Simulation summary

Task: estimate the PET-OMat-S (machine-learned potential) result for AlBN₂ (space group R3m, #160) (+2% biaxial strain in the (0001) plane, other dimensions held).
Answer: energy relative to the unstrained cell 11.39 meV/atom and mean in-plane stress, positive in tension 10.47 GPa

Q: What does GLLB-SC give for ferroelectric lithium tantalate (remark: doubtful)?
A: The mean electron mass is 1.27 electron masses.

Q: What does LDA give for AlBa₂Se₆Ta (space group P4/mmm, #123)?
A: The density of states within about 0.2 eV of the Fermi level is 0.241 states/eV per atom.

Q: What does r²SCAN give for Cl₉CsW₃ (space group P3̄, #147) (+1.6% biaxial strain in the (0001) plane, other dimensions held) (remark: doubtful: the average over energy may be far from the value at the Fermi level itself, and can even change the other way)?
A: The density of states within about 0.4 eV of the Fermi level is 0.358 states/eV per atom.

Task: estimate the GGA-PBEsol result for t-hafnium dioxide (+2% biaxial strain in the (110) plane, other dimensions held).
Answer: lowest optical phonon at the zone centre (negative if imaginary) 30.59 cm⁻¹

Task: estimate the MACE-MPA-0 (machine-learned potential) result for TaNbN2 (space group Amm2).
Answer: bulk modulus 343 GPa

Q: What does RPBE give for CuMn₂Zn (space group P4/mmm, #123) (remark: not the ground state)?
A: The net moment is 1.76 μB per atom.

Q: What does PBE+D3(BJ) give for Hf₂SSe₃ (space group P3m1, #156) (-1.5% biaxial strain in the (0001) plane, other dimensions held)?
A: The mean distance to the nearest neighbour is 2.614 Å, the shortest distance from Hf to its first shell of neighbours is 2.533 Å and the longest distance from Hf to its first shell of neighbours is 2.666 Å.

Task: estimate the r²SCAN result for GaLi₂Ni₃O₆ (space group C2, #5).
Answer: net moment 0.42 μB per atom

Q: What does PET-OMat-S+D3(BJ) (machine-learned potential) give for HfS₄Ti (space group P3m1, #156)?
A: The bulk modulus is 41 GPa.

Q: What does GGA-PBEsol give for L12 NiPt3 (space group Pm-3m)?
A: The elastic constant C12 is 223.4 GPa, the elastic constant C44 is 120.1 GPa, the largest spin moment on one atom is 0.643 μB, the Poisson's ratio (Hill average) is 0.339, the longitudinal speed of sound in a polycrystal is 4.583 km/s and the transverse speed of sound in a polycrystal is 2.260 km/s.

Q: What does PET-OMat-S+D3(BJ) (machine-learned potential) give for N₂NaTa (space group R3̄m, #166) (+4.5% biaxial strain in the (0001) plane)?
A: The volume is 12.6 Å³ per atom.

Q: What does PET-OMat-S (machine-learned potential) give for CaMnPb (space group P4/nmm, #129) (remark: not the ground state; without LO-TO splitting)?
A: The top optical phonon is 182 cm⁻¹.

Task: estimate the GFN1-xTB (tight binding) result for hcp Pd (space group P63/mmc).
Answer: volume 15.9 Å³ per atom
Experimentally, Pd (Fm-3m) has a volume of 14.71 Å³/atom (diffraction).

Task: estimate the PBE+U result for FNiO₃Te (space group P2₁/c, #14).
Answer: net moment 0.00 μB per atom

Task: estimate the GGA-PBE result for N₈Si₅Zr (space group Pm, #6) (-0.8% biaxial strain in the (100) plane).
Answer: energy relative to the unstrained cell 1.627 meV/atom and mean in-plane stress, positive in tension -2.675 GPa